Calculated properties

At the r²SCAN+D3(BJ) level, Cl2 Se1 Zn2 (space group P-3m1, trigonal) shows a theoretical bandgap energy of 1.06 eV. At the HSE06 level, rhombohedral nickel carbide ((0001)-plane biaxial strain: +1.2%) shows a theoretical bandgap energy of 0.00 eV. According to N12-SX, Ca2 F6 Mg1 (space group P-31m, trigonal) (ε_[0001] = +3%, uniaxial) has a theoretical bandgap energy of 9.34 eV. At the HSE06 level, silicon (space group C2/m, monoclinic) (ε_[100] = +2%, uniaxial) shows a theoretical bandgap energy of 0.90 eV. Experimentally, unstrained Si (phase not stated) has a band gap of 1.12 eV (near room temperature). At the r²SCANh level, InGaN2 (space group R-3m) (+1.6% biaxial strain in the (10-10) plane, other dimensions held) shows a theoretical bandgap energy of 1.49 eV. In the lab, In0.5Ga0.5N (alloy, wurtzite, P63mc) shows a band gap of 1.75 eV (film, 295 K, optical absorption). According to r2SCAN, S5 Se5 Sn4 Zr1 (space group P3m1, trigonal) has a theoretical bandgap energy of 0.80 eV. At the SCAN+rVV10 level, Hg5 S4 Te1 (space group I-4m2, tetragonal) (in the unit cell of Cd5S4Te) shows a theoretical bandgap energy of 0.00 eV. At the HSE06 level, GaAl3N4 (space group Amm2) (-0.5% biaxial strain in the (001) plane) shows a theoretical bandgap energy of 4.39 eV. Experimentally, Al0.75Ga0.25N (alloy, wurtzite, P63mc) has a band gap of 5.25 eV (film, 300 K, deep-UV photoluminescence).